{"compound": "CdNbPt2", "space_group": "P4/mmm", "method": "DFT-LDA", "calculated E_gap [eV]": 0.00}
{"compound": "FeCu2", "space_group": "P21/m", "method": "r²SCAN", "remark": "not the ground state; doubtful: it includes the strain energy of another functional's geometry", "ΔEf [eV atom⁻¹]": 0.22}
{"compound": "trigonal Ti2V3Se7Te3", "space_group": "P3m1, trigonal", "method": "r²SCAN+rVV10", "DOS within ~0.4 eV of EF [states/eV per atom]": 0.543, "near-EF spin polarization [%]": 57.36, "max. atomic spin moment ms [Bohr magnetons]": 1.472}
{"compound": "orthorhombic PbSrCu2Lu2S6", "space_group": "Amm2, orthorhombic", "system": "+1.5% [100] uniaxial strain", "method": "HISS", "calculated E_gap [eV]": 2.90}
{"compound": "tetragonal NbTl2Br4I2", "space_group": "I4/mmm, tetragonal", "method": "PET-OMat-S (machine-learned potential)", "minimum optical phonon frequency ω_min at the Γ point (imaginary modes negative) [cm^-1]": -36.38}
{"compound": "tetragonal SnHf2", "space_group": "I4/mmm, tetragonal", "method": "GGA-PBEsol", "remark": "without LO-TO splitting", "top zone-centre optical mode [cm^-1]": 154}
{"compound": "monoclinic C6H3Cl2NO2", "space_group": "P21/m, monoclinic", "system": "external pressure of 4 GPa", "method": "rVV10", "remark": "doubtful: two programs disagree under rVV10", "electron band mass [m0]": 2.47}
{"compound": "In2Si2O7", "space_group": "C2/m", "system": "-4.5% biaxial strain in the (010) plane, other dimensions held", "method": "HSE06+BSE", "refractive index n at 589 nm with electron-hole interaction": 1.828}
{"compound": "tetragonal silver tetrathiophosphate", "space_group": "I-42m, tetragonal", "method": "HSE", "calculated smallest direct gap [eV]": 2.561, "measured": "Ag3PS4 (Pmn21): band gap 2.43 eV (powder, diffuse reflectance)"}
{"compound": "tetragonal VNO5", "space_group": "P4/nmm, tetragonal", "method": "rev-vdW-DF2", "strong-absorption onset (α = 10 μm⁻¹) [eV]": 1.755, "optical reflectance for 589 nm light [%]": 23.23, "index of refraction n for 589 nm light": 2.744, "absorption index k at 589 nm": 0.529, "index of refraction n for 193 nm light": 1.306, "absorption index k at 193 nm": 1.206}
{"compound": "Pb7Se3Te4", "space_group": "R3m", "method": "MS2", "calculated E_gap [eV]": 0.62}
{"compound": "tetragonal PtRu4V5", "space_group": "P4/mmm, tetragonal", "method": "GGA-PBEsol", "V/N [Å3/atom]": 13.4}
{"compound": "trigonal In3Se2S", "space_group": "P3m1, trigonal", "system": "external pressure of 3 GPa", "method": "HSE06+D3", "lattice parameter a [Å]": 3.901, "unit cell dimension c [Å]": 23.95, "crystallographic density Dx [g/cm3]": 5.623, "average nearest-neighbor distance [Å]": 2.569, "smallest first-neighbour distance of indium [Å]": 2.510, "d_max from In to its first coordination shell [Å]": 2.749}
{"compound": "trigonal actinium(III) oxide", "space_group": "P-3m1, trigonal", "system": "-2% biaxial strain parallel to (0001)", "method": "HSE", "calculated E_gap [eV]": 4.93}
{"compound": "trigonal Pd2CoTi2Si4", "space_group": "P-3m1, trigonal", "method": "GGA-PBEsol", "V/N [Å3/atom]": 15.2}
{"compound": "C18H12N2O2", "space_group": "C2", "system": "at 6 GPa", "method": "OFR2", "calculated smallest direct gap [eV]": 2.637}